## RaBa(O2)2 (space group P4/nmm, No. 129), (001) surface plane
r2SCAN+rVV10 results
semilocal ionisation energy: 4.36 eV
semilocal electron affinity: 1.63 eV

## Ag3AsSe4 (space group I-42m, No. 121)
r2SCANh results
net magnetic moment: 0.00 μB/atom

## Na2CaTaAs3 (space group Pnma)
DFT (r2SCAN) results
volume: 26.4 Å³/atom

## orthorhombic CaHfO3 (space group Pnma), O vacancy
the study of a defect in DD-RSH-CAM (with r2SCAN+rVV10's lattice and size correction) results
anion vacancy's donor level below the conduction-band bottom, by DD-RSH-CAM: 2.24 eV
defect's deepest level by DD-RSH-CAM, from the nearer band edge: 3.16 eV

## La13Nd6O28 (space group P-3m1, No. 164)
r2SCAN, for its lowest face results
surface energy: 0.34 J/m²
work function: 2.87 eV

## Hg2PdSb2F18 (space group P-3)
r2SCAN+rVV10 results
formation energy: -2.06 eV/atom

## Hf2B2O7 (space group P-1, No. 2)
hybrid DFT (HSE06) results
calculated band gap: 5.93 eV

## CrTi2NbN4 (space group Cmmm, No. 65)
DFT (r2SCAN) results
formation energy: -1.43 eV/atom

## Bi2OS2 (space group P4/nmm, No. 129), temperature: 300, carriers: electrons, doping: 19
r2SCAN's bands with HSE06's correction to the gap (with spin-orbit coupling) results
calculated band gap with spin-orbit coupling: 0.68 eV
experiment: band gap = 0.99 eV (tetragonal layered, CeOBiS2 type, powder, diffuse reflectance)

## Mg2Sc2Te5 (space group P63/mmc, No. 194)
r2SCAN+rVV10 results
shear modulus: 21 GPa
Young's modulus: 52 GPa

## InAs3O9 (space group Cc, No. 9)
hybrid DFT (HSE06) results
calculated least direct gap: 4.54 eV
calculated band gap with spin-orbit coupling: 4.54 eV

## Mg8Hg4Ti8O11 (space group R-3m, No. 166), (0001) surface plane
DFT (r2SCAN) results
work function: 4.44 eV

## AgAu6Sc7O14 (space group P63/m)
hybrid DFT (HSE06) results
calculated band gap: 3.11 eV

## Ti4Cu2Au3C3 (space group P63/mmc, No. 194)
DFT (r2SCAN) results
net magnetic moment: 0.00 μB/atom

## MnSn2O5 (space group Cc, No. 9), (10-1) surface plane
DFT (r2SCAN) results
remark: may be polar
surface energy: 1.16 J/m2

## CuCrO4 (space group P-1, No. 2)
r2SCAN+U+rVV10 results
density: 3.97 g/cm³
energy above competing phases: 18 meV/atom